Computed values

We ran an optimally tuned hybrid with spin-orbit coupling on wolframite-type MgWO4 [P2/c] and found that its calculated energy band gap is 5.55 eV. In the lab, it shows a band gap of 4.95 eV (77 K, excitation threshold of thermally stimulated luminescence).

We ran r²SCAN+rVV10 on the MgZnGe2As4 (211) surface [I-4] and found that its surface energy per unit area is 0.87 J/m2.

When γ-Er2Si2O7 is calculated with r²SCAN+rVV10, the cell volume per atom is 12.5 A^3/atom. Experimentally, Er2Si2O7 (P21/c) has a volume of 12.69 Å³/atom (diffraction).

We ran HSE06 on ZnMoO4 [P-1] and found that its clamped-ion dielectric permittivity ε(∞) is 3.25, its wavenumber of the lowest optical phonon at the Γ point is 48 cm^-1 and its highest zone-centre vibrational frequency including the LO shift is 1039 cm^-1.

When the TeSe2 (110) surface [C2] is calculated with r²SCAN+rVV10, the surface energy per unit area is 0.26 J/m2.

We ran Meep, on r²SCAN+rVV10 on rhombohedral Sb2Te3 [R-3m] (gap: own, wavelength: 193, period: 100, width: 30, height: 150) and found that its ER of the wire-grid polarizer (WGP) at 193 nm is 13.7 dB and its wire-grid polarizer transmittance at 193 nm is 25 %.

When Bi6WO12 [R-3] is calculated with HSE06, the calculated direct band gap is 3.76 eV, the volumetric mass density is 9.06 g/cm3 and the E_hull (compound itself excluded from the hull) is 13 meV per atom.

When Sc2MoO6 [P42/mnm] is calculated with PBE0, the ΔHf is -2.90 eV per atom.

When normal spinel MgAl2O4 (temperature: 300) is calculated with r2SCAN, the r2SCAN phonon thermal conductivity κph in the direction of best heat conduction at 300 K is 35.79 W/(m K), the r2SCAN-BTE orientationally averaged lattice thermal conductivity at 300 K in the isotopically pure limit is 36.23 W/(m K), the fractional four-phonon contribution to the inverse lifetime of heat-carrying phonons at 300 K from Boltzmann transport theory at the r2SCAN level is 2.7 %, the mean free path above which phonons carry half of the heat at 300 K (Boltzmann transport, r²SCAN) is 87.2 nm, the r2SCAN-BTE κl ∥ a at 300 K is 35.79 W/(m K) and the lattice thermal conductivity along the b axis at 300 K (BTE, r2SCAN) is 35.79 W/(m K). As measured, it has a thermal conductivity of 15.1 W/(m K) (spinel, ceramic).

When Sc5Sb4S [I4/m] is calculated with r2SCAN, the plasma frequency anisotropy ωp,mid/ωp,max along the principal axes is 0.97, the solar absorptance αs (flat surface) is 58 %, the visible light transmittance of a film 10 nm thick is 32 %, the −ε1/ε2 at 633 nm is 0.00, the optical reflectivity at a wavelength of 633 nm is 41 % and the 633 nm reflectivity contrast between light polarizations is 1 points.

We ran HSE06 with independent particles on Ba4Ta2O9 [P63/m] (wavelength: 589) and found that its linear absorption coefficient at a wavelength of 589 nm from HSE06 hybrid-functional bands is 0 per μm, its HSE06 high-frequency dielectric constant in the independent-particle approximation is 3.51 and its Abbe value based on the HSE06 electronic structure is 41.7.

We ran PBEsol on TiTaN [P3m1] and found that its magnetic moment per atom is 0.00 μB per atom.

We ran a Pourbaix diagram (r²SCAN, with tabulated energies of ions and oxides) on CsCl-type CoAl (pH: 1) and found that its energy above the Pourbaix hull at pH = 1 and E = 1.23 V is 5.53 eV per atom, its proportion of atoms other than O and H forming aqueous or gaseous species at 1.23 V and pH 1 is 100 % and its V(O-containing solid products)/V(parent) at pH 1, E = 1.23 V is 0.0.

When the Co3Al4 (01-15) surface [R-3m] is calculated with r2SCAN, the surface energy per unit area is 2.07 J/m2.

When BaGeSi3O9 [P-6c2] is calculated with r2SCAN, the r2SCAN phonon thermal conductivity κph in the direction of best heat conduction at 300 K is 6.72 W/(m K).

When CsCl-type TiFe is calculated with r2SCAN, the elastic shear modulus is 117 GPa and the Young's modulus (Y) is 295 GPa.

When HfSeI [Pmmn] is calculated with r2SCAN, the plasma energy (minimum over polarisation directions) is 0.51 eV, the plasma frequency anisotropy ωp,mid/ωp,max along the principal axes is 0.60, the solar absorptance αs (flat surface) is 60 %, the visible light transmittance of a film 10 nm thick is 70 %, the −ε1/ε2 at 633 nm is 0.00 and the optical reflectivity at a wavelength of 633 nm is 22 %.

When Y6Se2S3 [R-3m] is calculated with r²SCAN+rVV10, the volumetric mass density is 5.10 g/cm3, the E_hull (compound itself excluded from the hull) is 11 meV per atom, the cohesive energy of the solid is 5.70 eV per atom and the total DOS at the Fermi energy is 0.50 per eV per atom.

We ran r²SCAN with the coupling to phonons on V4AlC3 MAX phase and found that its γ (r2SCAN, with SOC correction if any) is 8.90 mJ/(mol K²).

We ran r2SCAN on CaCu3Ti4O12 [Im-3] and found that its calculated energy band gap is 1.23 eV. In the lab, it shows a band gap of 1.27 eV (indirect).

When Nb4GaB [P4/mcc] is calculated with r2SCAN, the cell volume per atom is 15.4 A^3/atom.

We ran r²SCAN's bands with HSE06's correction to the gap (with spin-orbit coupling) on Na2UTeO7 [Ama2] (temperature: 900, carriers: electrons, doping: 19) and found that its calculated band gap with SOC is 3.66 eV.

When In2SbTe [P4/mmm] is calculated with r2SCAN, the elastic shear modulus is 28 GPa and the Young's modulus (Y) is 71 GPa.

We ran Boltzmann equation in r²SCAN+rVV10 on zinc-blende CdS [F-43m] (temperature: 300) and found that its lattice thermal conductivity (κxx + κyy + κzz)/3 at 300 K (r2SCAN, BTE) is 12.69 W/(m K), its lowest directional κL at 300 K (r2SCAN, phonon BTE) is 12.69 W/(m K), its highest-to-lowest directional ratio of lattice thermal conductivity κl at 300 K obtained by solving the BTE with r2SCAN force constants is 1.00, its mean phonon Γ/ω at 300 K (r2SCAN BTE) is 0.90 % and its relative coherence contribution to the lattice thermal conductivity at 300 K (BTE, r2SCAN) is 1.00 %. As measured, CdS (P63mc) has a thermal conductivity of 16 W/(m K) (300 K).

We ran r2SCAN on the (100) surface of Sc6Fe2Cd [Immm] and found that its E_vac − EF is 2.92 eV.

We ran r2SCAN on Sr2CuGa3 [Fmmm] and found that its cell volume per atom is 24.7 A^3/atom.

We ran r2SCAN on the Sc2NiGa8 (112) surface [P4/mmm] (without spin polarization) and found that its E_vac − EF is 4.30 eV.

We ran HSE06 on BaSr2UN4 [Fmm2] and found that its calculated direct band gap is 2.37 eV.

When BaErAgS3 [C2/m] is calculated with HSE06 (remark: 4f moments left out), the magnetic moment per atom is 0.00 μB per atom.

We ran perturbation theory (r²SCAN) on Rb2ZnSnTe4 [I-42m] and found that its ε_inf specified in the AMSET settings is 6.7.

We ran r2SCAN on the LiGeSbTe3 (11-20) surface [P3m1] and found that its surface energy per unit area is 0.32 J/m2.

We ran Boltzmann equation in r²SCAN+rVV10 on Ba3InAs3 [Pnma] and found that its relative coherence contribution to the lattice thermal conductivity at 300 K (BTE, r2SCAN) is 10.00 %, its highest-to-lowest directional ratio of lattice thermal conductivity κl at 300 K obtained by solving the BTE with r2SCAN force constants is 2.16, its lowest directional κL at 300 K (r2SCAN, phonon BTE) is 0.95 W/(m K), its mean phonon Γ/ω at 300 K (r2SCAN BTE) is 1.80 % and its average κ_lat (r2SCAN+vdW, 300 K) is 1.3 W/(m K).